{"formula": "ZnIn2Te2Se2", "sg": "Fmm2", "xc": "r2SCAN meta-GGA", "theoretical density [g cm⁻³]": 5.409, "nearest-neighbor distance averaged over all atoms [Å]": 2.572, "unit-cell edge length a [Å]": 8.408, "b-axis lattice constant [Å]": 8.748, "c [Å]": 11.82, "mean interatomic distance between selenium and its 3 nearest neighbouring atoms [Å]": 2.583}
{"formula": "monoclinic AlInO3", "sg": "C2/m", "xc": "DFT (PBE)", "theoretical density [g cm⁻³]": 5.161, "nearest-neighbor distance averaged over all atoms [Å]": 1.855, "unit-cell edge length a [Å]": 13.03, "b-axis lattice constant [Å]": 3.196, "c [Å]": 5.979, "angle between the a and c axes of the conventional cell [degrees]": 101.1}
{"formula": "monoclinic In4Al2PAs5", "sg": "Cm", "xc": "DFT (PBEsol)", "theoretical density [g cm⁻³]": 4.922, "nearest-neighbor distance averaged over all atoms [Å]": 2.524, "unit-cell edge length a [Å]": 18.22, "b-axis lattice constant [Å]": 4.186, "c [Å]": 8.352, "angle between the a and c axes of the conventional cell [degrees]": 103.3}
{"formula": "monoclinic InGa2Al3N6", "sg": "Cm", "xc": "DFT (PBEsol)", "theoretical density [g cm⁻³]": 5.033, "nearest-neighbor distance averaged over all atoms [Å]": 1.916, "unit-cell edge length a [Å]": 16.61, "b-axis lattice constant [Å]": 3.192, "c [Å]": 5.532, "angle between the a and c axes of the conventional cell [degrees]": 109.4}
{"formula": "La2ScS3", "sg": "Immm", "xc": "DFT (PBEsol)", "theoretical density [g cm⁻³]": 5.263, "nearest-neighbor distance averaged over all atoms [Å]": 2.733, "unit-cell edge length a [Å]": 3.913, "b-axis lattice constant [Å]": 5.659, "c [Å]": 11.94, "mean interatomic distance between lanthanum and its 6 nearest neighbouring atoms [Å]": 2.863}
{"formula": "CuCr2S4", "sg": "Fd-3m", "xc": "DFT (PBEsol)", "theoretical density [g cm⁻³]": 4.327, "nearest-neighbor distance averaged over all atoms [Å]": 2.259, "unit-cell edge length a [Å]": 9.684, "mean interatomic distance between chromium and its 6 nearest neighbouring atoms [Å]": 2.350, "experiment": "a = 9.822 Å (spinel, X-ray diffraction)"}
{"formula": "monoclinic AlGaAsSb", "sg": "Pm", "xc": "r2SCAN meta-GGA", "theoretical density [g cm⁻³]": 4.690, "nearest-neighbor distance averaged over all atoms [Å]": 2.515, "mean interatomic distance between gallium and its 4 nearest neighbouring atoms [Å]": 2.565, "mean interatomic distance between aluminum and its 4 nearest neighbouring atoms [Å]": 2.568}
{"formula": "monoclinic Ir4Pd4Ge3Si5", "sg": "Pm", "xc": "DFT (PBEsol)", "theoretical density [g cm⁻³]": 10.89, "nearest-neighbor distance averaged over all atoms [Å]": 2.424, "unit-cell edge length a [Å]": 6.104, "b-axis lattice constant [Å]": 3.529, "c [Å]": 10.99, "angle between the a and c axes of the conventional cell [degrees]": 90.30}
{"formula": "zinc-blende aluminum arsenide", "sg": "F-43m", "xc": "DFT (PBE)", "theoretical density [g cm⁻³]": 3.587, "nearest-neighbor distance averaged over all atoms [Å]": 2.484, "mean interatomic distance between aluminum and its 4 nearest neighbouring atoms [Å]": 2.484, "experiment": "density 3.76 g/cm³ (cubic, 300 K)"}
{"formula": "Fe2Co2PdPtMn2", "sg": "R3m", "xc": "DFT (PBE)", "theoretical density [g cm⁻³]": 9.935, "nearest-neighbor distance averaged over all atoms [Å]": 2.520, "unit-cell edge length a [Å]": 2.751, "c [Å]": 49.05, "mean interatomic distance between manganese and its 12 nearest neighbouring atoms [Å]": 2.687}
{"formula": "LaSc7", "sg": "P-6m2", "xc": "r2SCAN meta-GGA", "theoretical density [g cm⁻³]": 3.583, "nearest-neighbor distance averaged over all atoms [Å]": 3.283, "unit-cell edge length a [Å]": 6.769, "c [Å]": 5.297, "mean interatomic distance between scandium and its 12 nearest neighbouring atoms [Å]": 3.336, "mean interatomic distance between lanthanum and its 12 nearest neighbouring atoms [Å]": 3.350}
{"formula": "black arsenic", "xc": "PBE+D3(BJ)", "theoretical density [g cm⁻³]": 5.725, "nearest-neighbor distance averaged over all atoms [Å]": 2.489, "unit-cell edge length a [Å]": 3.749, "b-axis lattice constant [Å]": 10.83, "c [Å]": 4.283, "mean interatomic distance between arsenic and its 3 nearest neighbouring atoms [Å]": 2.505, "experiment": "density 5.577 g/cm³ (arsenolamprite (orthorhombic, black phosphorus type), calculated from X-ray cell, natural mineral), a = 3.64, b = 11.09, c = 4.46 Å (orthorhombic black-phosphorus type, X-ray diffraction, on the paper's own axes)"}
{"formula": "In6Ga6P9SbAs2", "sg": "Pm", "xc": "DFT (PBEsol)", "theoretical density [g cm⁻³]": 4.838, "nearest-neighbor distance averaged over all atoms [Å]": 2.434, "unit-cell edge length a [Å]": 7.046, "b-axis lattice constant [Å]": 8.135, "c [Å]": 9.927, "angle between the a and c axes of the conventional cell [degrees]": 90.55}
{"formula": "orthorhombic PdAuPb8", "sg": "C222", "xc": "DFT (PBEsol)", "theoretical density [g cm⁻³]": 11.83, "nearest-neighbor distance averaged over all atoms [Å]": 2.887, "unit-cell edge length a [Å]": 6.752, "b-axis lattice constant [Å]": 12.11, "c [Å]": 6.736, "mean interatomic distance between gold and its 8 nearest neighbouring atoms [Å]": 2.968}
{"formula": "orthorhombic GaAl3PSbAs2", "sg": "Amm2", "xc": "DFT (PBE)", "theoretical density [g cm⁻³]": 3.858, "nearest-neighbor distance averaged over all atoms [Å]": 2.465, "unit-cell edge length a [Å]": 4.100, "b-axis lattice constant [Å]": 8.217, "c [Å]": 11.58, "mean interatomic distance between antimony and its 4 nearest neighbouring atoms [Å]": 2.608}
{"formula": "triclinic HfMn3Fe3Si5Ge", "sg": "P1", "xc": "DFT (PBEsol)", "remark": "not the ground state", "theoretical density [g cm⁻³]": 7.504, "nearest-neighbor distance averaged over all atoms [Å]": 2.411, "unit-cell edge length a [Å]": 4.851, "b-axis lattice constant [Å]": 4.872, "c [Å]": 7.784, "mean interatomic distance between germanium and its 6 nearest neighbouring atoms [Å]": 2.428}
{"formula": "monoclinic Ga10Sb7PAs2", "sg": "Pm", "xc": "DFT (PBEsol)", "theoretical density [g cm⁻³]": 5.429, "nearest-neighbor distance averaged over all atoms [Å]": 2.527, "unit-cell edge length a [Å]": 7.288, "b-axis lattice constant [Å]": 4.233, "c [Å]": 17.32, "angle between the a and c axes of the conventional cell [degrees]": 97.89}
{"formula": "tetragonal Ca2ZrTiO6", "sg": "I4/m", "xc": "DFT (PBE)", "theoretical density [g cm⁻³]": 4.208, "nearest-neighbor distance averaged over all atoms [Å]": 2.080, "unit-cell edge length a [Å]": 5.557, "c [Å]": 8.057, "mean interatomic distance between calcium and its 12 nearest neighbouring atoms [Å]": 2.820}
{"formula": "monoclinic InGaAl2O6", "sg": "Cm", "xc": "DFT (PBEsol)", "theoretical density [g cm⁻³]": 5.166, "nearest-neighbor distance averaged over all atoms [Å]": 1.861, "unit-cell edge length a [Å]": 12.26, "b-axis lattice constant [Å]": 3.047, "c [Å]": 5.910, "angle between the a and c axes of the conventional cell [degrees]": 103.0}
{"formula": "Pt6Se5STe6", "sg": "P31m", "xc": "r²SCAN+D3(BJ)", "theoretical density [g cm⁻³]": 9.800, "nearest-neighbor distance averaged over all atoms [Å]": 2.590, "unit-cell edge length a [Å]": 6.736, "c [Å]": 10.19, "mean interatomic distance between sulfur and its 3 nearest neighbouring atoms [Å]": 2.469, "mean interatomic distance between selenium and its 3 nearest neighbouring atoms [Å]": 2.559}
{"formula": "cubic Ta3Mo", "sg": "Fm-3m", "xc": "DFT (PBE)", "theoretical density [g cm⁻³]": 15.13, "nearest-neighbor distance averaged over all atoms [Å]": 2.835, "unit-cell edge length a [Å]": 6.546, "mean interatomic distance between molybdenum and its 8 nearest neighbouring atoms [Å]": 2.835, "mean interatomic distance between tantalum and its 8 nearest neighbouring atoms [Å]": 2.835}
{"formula": "monoclinic Hf3SnZr4S16", "sg": "C2/m", "xc": "PBE+D3(BJ)", "theoretical density [g cm⁻³]": 4.848, "nearest-neighbor distance averaged over all atoms [Å]": 2.544, "unit-cell edge length a [Å]": 11.51, "b-axis lattice constant [Å]": 14.52, "c [Å]": 8.513, "angle between the a and c axes of the conventional cell [degrees]": 132.4}
{"formula": "monoclinic TiMoW2Ge8", "sg": "Pm", "xc": "DFT (PBEsol)", "theoretical density [g cm⁻³]": 9.630, "nearest-neighbor distance averaged over all atoms [Å]": 2.587, "unit-cell edge length a [Å]": 6.379, "b-axis lattice constant [Å]": 3.419, "c [Å]": 8.638, "angle between the a and c axes of the conventional cell [degrees]": 90.04}
{"formula": "monoclinic Ga4Al2PN5", "sg": "C2", "xc": "r2SCAN meta-GGA", "theoretical density [g cm⁻³]": 4.847, "nearest-neighbor distance averaged over all atoms [Å]": 1.969, "unit-cell edge length a [Å]": 4.652, "b-axis lattice constant [Å]": 13.76, "c [Å]": 4.643, "angle between the a and c axes of the conventional cell [degrees]": 90.42}
{"formula": "orthorhombic CsAuIBr2", "sg": "Fmmm", "xc": "DFT (PBE)", "theoretical density [g cm⁻³]": 5.135, "nearest-neighbor distance averaged over all atoms [Å]": 2.878, "unit-cell edge length a [Å]": 11.48, "b-axis lattice constant [Å]": 11.69, "c [Å]": 11.89}
{"formula": "tetragonal Pt8SiGe3", "sg": "I4/mmm", "xc": "DFT (PBEsol)", "theoretical density [g cm⁻³]": 15.49, "nearest-neighbor distance averaged over all atoms [Å]": 2.485, "unit-cell edge length a [Å]": 5.590, "c [Å]": 12.39, "mean interatomic distance between silicon and its 8 nearest neighbouring atoms [Å]": 2.472, "mean interatomic distance between germanium and its 8 nearest neighbouring atoms [Å]": 2.525}
{"formula": "monoclinic Al2TaNbO8", "sg": "P2", "xc": "DFT (PBE)", "theoretical density [g cm⁻³]": 6.114, "nearest-neighbor distance averaged over all atoms [Å]": 1.911, "unit-cell edge length a [Å]": 4.565, "b-axis lattice constant [Å]": 5.513, "c [Å]": 4.920, "angle between the a and c axes of the conventional cell [degrees]": 91.31}
{"formula": "hexagonal HfMoN2", "sg": "P-6", "xc": "DFT (PBE)", "theoretical density [g cm⁻³]": 10.79, "nearest-neighbor distance averaged over all atoms [Å]": 2.095, "unit-cell edge length a [Å]": 5.255, "c [Å]": 5.839, "mean interatomic distance between molybdenum and its 3 nearest neighbouring atoms [Å]": 2.101}
{"formula": "monoclinic Ir2PtAl4", "sg": "C2/m", "xc": "DFT (PBE)", "theoretical density [g cm⁻³]": 9.287, "nearest-neighbor distance averaged over all atoms [Å]": 2.521, "unit-cell edge length a [Å]": 12.15, "b-axis lattice constant [Å]": 4.088, "c [Å]": 5.085, "angle between the a and c axes of the conventional cell [degrees]": 103.2}
{"formula": "Pt5Au3", "sg": "I4/mmm", "xc": "DFT (PBE)", "theoretical density [g cm⁻³]": 19.80, "nearest-neighbor distance averaged over all atoms [Å]": 2.834, "unit-cell edge length a [Å]": 5.668, "c [Å]": 8.178, "mean interatomic distance between platinum and its 12 nearest neighbouring atoms [Å]": 2.853, "mean interatomic distance between gold and its 12 nearest neighbouring atoms [Å]": 2.853}
{"formula": "monoclinic InAl2N3", "sg": "Cm", "xc": "DFT (PBE)", "theoretical density [g cm⁻³]": 4.749, "nearest-neighbor distance averaged over all atoms [Å]": 1.943, "unit-cell edge length a [Å]": 11.94, "b-axis lattice constant [Å]": 3.260, "c [Å]": 7.833, "angle between the a and c axes of the conventional cell [degrees]": 104.8}
{"formula": "triclinic Bi4Sb4SeSTe10", "sg": "P1", "xc": "DFT-LDA", "theoretical density [g cm⁻³]": 7.362, "nearest-neighbor distance averaged over all atoms [Å]": 2.925, "unit-cell edge length a [Å]": 8.455, "b-axis lattice constant [Å]": 8.458, "c [Å]": 10.15, "mean interatomic distance between selenium and its 3 nearest neighbouring atoms [Å]": 2.836}